hybrid DFT (HSE06) gives ordered AlSn₀.₅Ge₀.₅SbTe₄ in Pm a calculated E_g of 0.40 eV.
PET-OMAD-S (machine-learned potential) predicts that elemental gallium in Pa3̄ has a cell volume per atom of 18.1 Å³ per atom. When Ga (Cmcm) is measured, the volume is 18.68 Å³/atom (257 K, diffraction).
DFT (PBEsol) predicts that CoMg₃O₆ in R3̄ (on the lattice of Mg3IrO6) has a net magnetic moment μ of 0.30 Bohr magnetons per atom.
r²SCAN+SOC gives SnSi2 in Imma (remark: doubtful: it includes the strain energy of another functional's geometry) a formation enthalpy of 0.45 eV per atom.
HSEsol predicts that C₇H₇FN₂S in P1̄ (at 2 GPa) has a calculated E_g of 4.14 eV.
DFT (r2SCAN) predicts that HgBeGe₂P₄ in C2 has a cell volume per atom of 19.8 Å³ per atom.
BEEF-vdW predicts that SnMoV₂ in Ama2 has a calculated E_g of 0.00 eV.
PBEsol+SOC gives InMnVF6 in P312 a net magnetic moment μ of 0.78 Bohr magnetons per atom.